DFT results

Zr3C (P6322) was studied in PBE (remark: doubtful: it includes the strain energy of another functional's geometry), where its energy of formation equals -0.4 eV per atom.
Within r2SCAN, Pd$_{3}$PtAl$_{3}$Ge (R3) (remark: doubtful: it includes the strain energy of another functional's geometry) is found to have an energy of formation of -0.8 eV per atom.
Rb$_{2}$Mg$_{2}$Br$_{3}$I$_{3}$ (P$\bar{6}$m2) was studied in BLYP+D3, where its energy of formation equals -2.0 eV per atom.
Within PBE, NaInS$_{2}$ (R$\bar{3}$m) (remark: doubtful: it includes the strain energy of another functional's geometry) is found to have an energy of formation of -0.9 eV per atom.
SrHfNb$_{2}$O$_{8}$ (Cm) was studied in PBEsol, where its energy of formation equals -3.0 eV per atom.
Within PBEsol, Na3CuI4 (P-43m) is found to have an energy of formation of -1.0 eV per atom.
Within LDA, YSc$_{3}$B$_{8}$ (P6/mmm) (remark: doubtful: it includes the strain energy of another functional's geometry) is found to have an energy of formation of -0.8 eV per atom.
Within PBEsol, OsCoSb$_{4}$ (P2/m) (remark: doubtful: it includes the strain energy of another functional's geometry) is found to have an energy of formation of 0.0 eV per atom.
Within r2SCAN, CaPbTi$_{2}$O$_{6}$ (Pmm2) (remark: doubtful: it includes the strain energy of another functional's geometry) is found to have an energy of formation of -3.0 eV per atom.
Sn5GeN8 (Pm) was studied in revPBE (remark: doubtful: it includes the strain energy of another functional's geometry), where its energy of formation equals 0.4 eV per atom.
Sc$_{2}$In$_{3}$Al$_{2}$N$_{7}$ (R3m) was studied in PBEsol, where its energy of formation equals -0.8 eV per atom.
Within r2SCAN, InGaZnO$_{4}$ (R3m) is found to have an energy of formation of -1.9 eV per atom.
Experiment gives NaYF4 (alloy, P-6) a formation enthalpy of -2311 kJ/mol (298 K, oxide melt solution calorimetry). NaYF$_{4}$ (R$\bar{3}$m) was studied in LDA, where its energy of formation equals -3.9 eV per atom.
Within LDA, a nanosheet of Sc$_{3}$BiS$_{2}$Se$_{2}$Te$_{2}$ is found to have an energy of formation of -1.3 eV per atom.
A nanosheet of PdPtBr$_{4}$ was studied in r2SCAN+D3(BJ)-ATM+SOC (remark: doubtful: it includes the strain energy of another functional's geometry), where its energy of formation equals -0.4 eV per atom.
KNaTe (Pnma) was studied in PET-OMat-S (machine-learned potential), where its energy of formation equals -1.0 eV per atom.